Calculated properties

1. Cs4Zn3As2S2 (Cccm), start: r²SCAN: GW (G0W0 from r2SCAN) calculated bandgap 2.70 eV
2. PbTaSbO6 (P312): DFT-HSE06 calculated bandgap 3.13 eV
3. BaSi4O9 (P321): DFT-HSE06 calculated bandgap 6.45 eV
4. Sc2MgHfAs4 (I4/mmm): DFT-r2SCAN calculated bandgap 0.00 eV
5. WMoGaB2 (Pmmn): DFT-r2SCAN calculated bandgap 0.00 eV
6. Cs2AgTaTeS3 (Cc): r2SCAN+rVV10 calculated bandgap 2.39 eV
7. CsTe2O6 (R-3m): DFT-HSE06 calculated bandgap 1.52 eV; vs experimental value: band gap = 1.36 eV (powder, diffuse reflectance)
8. Sr2MnGe3(PO4)6 (P1): r2SCANh calculated bandgap 5.52 eV
9. TiTc2 (I4/mmm): DFT-r2SCAN calculated bandgap 0.00 eV
10. Ba4ZrW2O12 (R-3m): DFT-HSE06 calculated bandgap 4.44 eV
11. alpha-quartz GeO2: DFT-HSE06 calculated bandgap 5.48 eV; vs experimental value: band gap = 6.6 eV (hexagonal, quartz type)
12. RbK2VO4 (Pnma): DFT-r2SCAN calculated bandgap 4.41 eV
13. Ba8Ti3Ta4O24 (P-3m1): DFT-r2SCAN calculated bandgap 2.43 eV
14. HgAu2O(CO3) (P1): DFT-HSE06 calculated bandgap 2.48 eV
15. Sr2HgGe3(PO4)6 (C2/m): r2SCANh calculated bandgap 3.78 eV
16. Po4O4(SeO3)(TeO3)3 (P1): DFT-HSE06 calculated bandgap 3.31 eV